DFT results

crystal; space group; case; method; remark; result; experiment
Cd6SeTe5; P3m1; -; TASK; -; theoretical smallest direct gap 1.660 eV; -
Sr2CoVO6; Fm-3m; -; vdW-DF3-opt2; -; lowest ω_opt(Γ) (< 0 if imaginary) 78.87 cm-1; -
Zr3W3C5; Cm; biaxially strained by +2% in the (001) plane; r²SCAN; -; "electronic DOS in a window of about ±0.4 eV centered on the Fermi energy 0.372 states/eV per atom; total energy per atom referenced to zero strain 13.21 meV atom⁻¹; half-trace of the in-plane stress tensor (compression negative) 8.357 GPa"; -
TiN; P-6m2; on the lattice of MoN; r²SCAN; -; "average nearest-neighbour interatomic distance 2.182 angstrom; mean distance between the titanium site and the 6 closest atoms 2.182 angstrom"; -
In2AlN3; Cm; -; mBJ; -; m_h* (harmonic average over directions) 0.512 m_e; -
In2GeTe; I-42d; -; r²SCAN; -; volume 32.8 A^3/atom; -
Sb2Se2Te; R-3m; +2% uniaxial strain parallel to [11-20]; HSE06+D3; -; theoretical bandgap 0.77 eV; -
K2GeI6; I4/m; -; r²SCAN; -; formation energy from the elements -1.00 eV atom⁻¹; -
VAu3; Pm-3m; on the lattice of VPt3; MACE-MPA-0 (machine-learned potential); -; compression modulus 275 GPa; -
Co4Cu3; I4/mmm; with the lattice vectors of Co4Pt3; DFT-LDA; -; "electronic DOS in a window of about ±0.2 eV centered on the Fermi energy 1.124 states/eV per atom; electron spin polarization in an energy window around E_F -67.12 %; maximum local spin moment 1.625 Bohr magnetons"; -
C34H22S4; C2/m; -; rVV10; doubtful: the cell may not be fully relaxed; effective mass of electrons 1.78 m_e; -
LaMnSiN; P4/nmm; -; DFT-LDA; -; theoretical bandgap 0.00 eV; -
Mo4ReS9Te; Cm; -; rVV10; -; "electronic DOS in a window of about ±0.4 eV centered on the Fermi energy 0.495 states/eV per atom; electron spin polarization in an energy window around E_F 4.72 %; maximum local spin moment 0.288 Bohr magnetons"; -
Pt7Al; Fm-3m; +2% uniaxial strain parallel to [111]; GGA-PBEsol; doubtful: the average over energy may be far from the value at the Fermi level itself, and can even change the other way; electronic DOS in a window of about ±0.2 eV centered on the Fermi energy 1.071 states/eV per atom; -
MgSc2ZrO6; R3; -; MACE-MPA-0 (machine-learned potential); -; "elastic tensor component C44 73.55 GPa; Poisson's ratio ν_H in the Hill approximation 0.289; isotropic aggregate V_P 7.810 km s⁻¹; aggregate shear-wave velocity V_S 4.254 km s⁻¹; θ_D^el 616.0 K"; -
ScNiGa5; P4/mmm; -; GGA-PBEsol; -; theoretical bandgap 0.00 eV; -
Zr4Ir2Co; R-3m; -; r²SCAN; -; magnetic moment per atom 0.18 μB/atom; -
Ir3InB; R-3m; -; r²SCAN; -; "lattice parameter along the a axis 5.625 angstrom; cell length c 15.90 angstrom; density 16.06 g/cm^3; average nearest-neighbour interatomic distance 2.277 angstrom"; -
K2CaMnV2O8; P-3m1; -; r²SCAN; -; maximum local spin moment 4.464 Bohr magnetons; -
copper(II) bromide; Pa-3; -; HSE; -; theoretical bandgap 0.00 eV; -
Y4Hf3Zr3O18; Cm; -; GGA-PBEsol; -; volume 13.9 A^3/atom; -
Cr2NiAu; P4/mmm; +1.2% uniaxial strain parallel to [110]; HSE; doubtful; volume 15.4 A^3/atom; -
MnAu6Ag2; C2/m; biaxially strained by +2.4% in the (100) plane; DFT-LDA; -; "electronic DOS in a window of about ±0.2 eV centered on the Fermi energy 0.338 states/eV per atom; electron spin polarization in an energy window around E_F -11.47 %; maximum local spin moment 3.908 Bohr magnetons"; -
SrHgGeSe4; Ama2; external pressure of 2 GPa; HLE16; -; effective mass of electrons 0.61 m_e; -
VAu2; Cmcm; biaxially strained by +3.6% in the (010) plane; GGA-PBEsol; -; "lattice parameter along the a axis 8.720 angstrom; cell length b 4.672 angstrom; cell length c 4.950 angstrom; density 14.65 g/cm^3; average nearest-neighbour interatomic distance 2.728 angstrom; shortest Au–X distance (X in the first shell) 2.728 angstrom"; VAu2 (Cmcm): a = 8.482, b = 4.81, c = 4.684 Å (diffraction, on the paper's own axes)
LuGaB2O6; R-3; -; DFT-LDA; -; m_h* (harmonic average over directions) 1.850 m_e; -
MgZn4S3Se2; I-4m2; with the lattice vectors of CdZn4S3Se2; GGA-PBEsol; -; "m_h* (harmonic average over directions) 0.369 m_e; G_VRH 27.23 GPa; Young's modulus (Voigt–Reuss–Hill average) 71.48 GPa; elastic tensor component C11 110.1 GPa; elastic tensor component C12 28.06 GPa"; -
InBN2; P3m1; -; DFT-LDA; -; electronic DOS in a window of about ±0.4 eV centered on the Fermi energy 0.511 states/eV per atom; -
yttrium monosulfide; F-43m; -; rSCAN; doubtful: it includes the strain energy of another functional's geometry; energy relative to the rock-salt phase 424.0 meV atom⁻¹; -
EuAgTeF; P4/nmm; -1.5% uniaxial strain parallel to [110]; GGA-PBEsol; -; "maximum local spin moment 6.635 Bohr magnetons; total energy per atom referenced to zero strain 1.037 meV atom⁻¹; σ (uniaxial, tension positive) -0.992 GPa"; -
CF3I; Cmce; external pressure of 1.5 GPa; r2SCAN+D3(BJ); -; effective mass of electrons 6.76 m_e; -
La2DyAg; I4/mmm; -; GGA-PBEsol; -; magnetic moment per atom 1.18 μB/atom; -